1. WMoN2 [P-3m1], +3% biaxial strain in the (11-20) plane, other dimensions held: DFT-r2SCAN electronic density of states near the Fermi level (within about 0.4 eV) 0.493 states/eV per atom, strain energy 48.61 meV per atom, mean biaxial stress (tension positive) 24.41 GPa
2. Zr4CrN5 [I4/m]: DFT-PBEsol electronic density of states near the Fermi level (within about 0.2 eV) 0.415 states/eV per atom, spin polarization around the Fermi energy 21.24 %, highest spin magnetic moment among all atomic sites 2.608 μB
3. trigonal HfSnPtSe$_{6}$ [P3m1]: PBE+D3(BJ) E$_{form}$ -0.7 eV/atom
4. monoclinic Pt$_{3}$PdGeSi$_{3}$ [Pm]: r2SCAN+rVV10 (remark: doubtful: it includes the strain energy of another functional's geometry) E$_{form}$ -0.6 eV/atom
5. rhombohedral Mg$_{6}$Sb$_{3}$As [R-3m], at 2 gigapascals: DFT-r2SCAN cell volume per atom 26 Å³/atom
6. InGa2N3 [R3]: PET-OMAD-S (machine-learned potential) cell volume per atom 13 Å³/atom
7. Hf$_{2}$ZrTaSe$_{8}$, isolated sheet: DFT-PBEsol a 3.635 Å, length of lattice vector b 12.61 Å, average nearest-neighbor distance ⟨d$_{NN}$⟩ 2.621 Å, thickness between the outermost atoms 3.236 Å, shortest Ta nearest-neighbour distance 2.588 Å, largest Ta–ligand distance in the first coordination shell 2.601 Å
8. PrN [Fm-3m]: DFT-PBEsol cell volume per atom 15 Å³/atom [experiment: volume 17.07 Å³/atom (diffraction)]